HSE06 gives Pb3TiO5 in P21 a calculated band gap of 3.51 eV.

HSE06 gives B20 ruthenium monosilicide a calculated band gap of 0.74 eV. Experimentally, RuSi (P213) has a band gap of 0.26 eV (electrical transport).

r2SCANh predicts that triclinic lithium copper tantalum oxide (Li₁₅CuTa₁₆O₄₈) in P1̄, triclinic has a calculated band gap of 2.22 eV.

HSE06 predicts that tetragonal barium silver telluride (BaAgTe₂) in P4/nmm, tetragonal has a calculated band gap of 0.00 eV.

r2SCAN predicts that A15 Nb₃Ga in Pm3̄n, cubic has a calculated band gap of 0.00 eV. When it is measured, the band gap is 0 eV (A15, a metal, no gap).

DD-r2SCANH with spin-orbit coupling gives triclinic hafnium zirconium oxide (HfZr₃O₈) in P1, triclinic a calculated band gap of 6.04 eV.

G0W0 with spin-orbit coupling predicts that tetragonal magnesium zinc selenide (MgZnSe₂) in I4̄2d, tetragonal has a calculated band gap of 3.51 eV.

evGW0 predicts that monoclinic scandium gallium nitride (ScGa₇N₈) in Cm, monoclinic has a calculated band gap of 3.72 eV.

r2SCAN predicts that chalcopyrite MgGeSb₂ has a calculated band gap of 0.69 eV.

G0W0 with spin-orbit coupling predicts that triclinic Ge1 O32 Zr15 in P1, triclinic has a calculated band gap of 5.64 eV.

HSE06 gives NaCl-type strontium selenide a calculated band gap of 3.10 eV. In experiments on it, the band gap is 3.81 eV (single crystal, optical spectra).

G0W0 with spin-orbit coupling predicts that hexagonal lithium barium antimonide (LiBaSb) in P6₃/mmc, hexagonal has a calculated band gap of 1.46 eV.

optB86b-vdW gives beta-hafnium nitride bromide a calculated band gap of 1.80 eV.

HSE06 predicts that orthorhombic Mg2 Se4 Si1 in Pnma, orthorhombic has a calculated band gap of 3.06 eV.

HSE06 predicts that Sn5(AsO4)3F in P63/m has a calculated band gap of 3.63 eV.

HSE06 gives tetragonal Li2 O4 Pb1 Si1 in I4̄2m, tetragonal a calculated band gap of 4.43 eV.

r2SCAN gives ZrTi3As2 in I4mm a calculated band gap of 0.00 eV.

HSE06 gives MgCd4Te5 in R3m a calculated band gap of 1.78 eV.

HSE06 predicts that trigonal H2 Mg5 O6 in P3̄m1, trigonal has a calculated band gap of 6.01 eV.

r2SCAN predicts that orthorhombic Pr-Ag-Sn compound Pr₃Ag₄Sn₄ in Immm, orthorhombic (remark: 4f levels left out) has a calculated band gap of 0.00 eV.

HSE06 predicts that hexagonal calcium aluminum nitride (Ca₃AlN₃) in P6₃/m, hexagonal has a calculated band gap of 1.76 eV.

HSE06 with spin-orbit coupling predicts that zinc-blende indium arsenide has a calculated band gap of 0.30 eV. Experimentally, it has a band gap of 0.36 eV (cubic, 300 K).

HSE06+D3 gives wolframite-type scandium tantalate a calculated band gap of 5.90 eV.

HSE06 gives tetragonal cadmium beryllium sulfide (CdBeS₂) in I4̄2d, tetragonal a calculated band gap of 3.53 eV.

HSE06 predicts that half-Heusler lithium zinc arsenide has a calculated band gap of 1.59 eV. Measurements on it find a band gap of 1.51 eV.

HSE06 predicts that rhombohedral HfSe₂ (hafnium diselenide) in R3̄m, rhombohedral has a calculated band gap of 1.15 eV. Measurements on HfSe2 (P-3m1) find a band gap of 1.1 eV.

r2SCAN gives triclinic silver molybdenum oxide (Ag₆Mo₁₀O₃₃) in P1̄, triclinic a calculated band gap of 2.03 eV.

r2SCAN+rVV10 predicts that rhombohedral Li-Ba-Al compound Li₁₅Ba₂Al₂ in R3̄m, rhombohedral has a calculated band gap of 0.00 eV.

DD-r2SCANH with spin-orbit coupling gives rhombohedral N1 P3 Sr6 in R3̄, rhombohedral a calculated band gap of 1.99 eV.

DD-RSH-CAM with spin-orbit coupling predicts that orthorhombic barium scandium oxide (Ba₂Sc₂O₅) in Pbam, orthorhombic has a calculated band gap of 5.43 eV.

r2SCAN+rVV10 predicts that LiAlSe2 in Pna21 has a calculated band gap of 3.80 eV. Experiment gives LiAlSe2 (Pna21) a band gap of 3.6 eV (powder, optical band gap).

HSE06 gives triclinic Br1 Er1 Mo1 O4 in P1̄, triclinic (remark: 4f levels left out) a calculated band gap of 2.99 eV.